PET-MAD-S 1.6 (machine-learned potential) gives hexagonal potassium bismuthide (P63/mmc, No. 194) an atomic volume of 43.5 Å^3/atom. When it is measured, the volume is 45.17 Å³/atom (diffraction).
PBE gives NbSiC2 (P3m1) a density of states N(E) averaged over approximately EF ± 0.4 eV of 0.369 states/eV per atom.